Simulation summary

rhombohedral CdAl<sub>4</sub>P<sub>4</sub>Te in R3m (uniaxial strain ∥ [11-20]: +2%, transverse dimensions constant) was studied in SevenNet-0 (machine-learned potential), where its min. optical phonon freq. at Γ (imag. as negative) equals 33.43 cm^-1.

Within r2SCAN+rVV10, rhombohedral Si<sub>3</sub>Te<sub>4</sub> in R-3m (constrained to the Ge<sub>3</sub>Te<sub>4</sub> lattice) is found to have a min. optical phonon freq. at Γ (imag. as negative) of 30.97 cm^-1.

triclinic Sb2OSeS in P1, no. 1 was studied in PBEsol, where its ΔH<sub>f</sub> equals -0.61 eV/atom.

tetragonal Sr<sub>5</sub>Se<sub>4</sub>Te in I4/m was studied in PET-MAD-S 1.6 (machine-learned potential), where its mean atomic volume equals 32.1 Å³ per atom.

Within PBEsol+DMFT, TaCo2As2 in P-3m1 (on the lattice of TaCo2P2) is found to have a largest local d moment surviving at long times in the paramagnet of 0.081 μ_B, a largest instantaneous d-electron local moment of 1.335 μ_B and a quasiparticle mass enhancement of 1.204.

BeZn4S3Te2 in R3m (+2% biaxial strain in the (10-10) plane, other dimensions held) was studied in PBEsol (remark: without LO-TO splitting), where its top zone-centre optical mode equals 483 cm^-1.

trigonal RbIrTe<sub>2</sub> in P-3m1 was studied in r2SCANh, where its mean atomic volume equals 29.4 Å³ per atom.

orthorhombic InGaPAs in Pmm2 was studied in rVV10, where its mean atomic volume equals 25.4 Å³ per atom.

tetragonal BeHg<sub>4</sub>Se<sub>5</sub> in I-4 was studied in r²SCAN, where its min. optical phonon freq. at Γ (imag. as negative) equals 22.91 cm^-1.

Within optB86b-vdW, In4GaAs4P in Imm2 (remark: doubtful: it includes the strain energy of another functional's geometry) is found to have a ΔH<sub>f</sub> of -0.20 eV/atom.

Within LDA, tetragonal Ta<sub>4</sub>Nb<sub>3</sub> in I4/mmm is found to have a near-Fermi-level density of states (DOS, window half-width ≈ 0.2 eV) of 1.397 states/eV per atom.

vacancy-ordered double perovskite Cs<sub>2</sub>TeBr<sub>6</sub> in Fm-3m was studied in PBEsol, where its mean atomic volume equals 35.7 Å³ per atom. In the lab, it shows a volume of 35.71 Å³/atom (diffraction).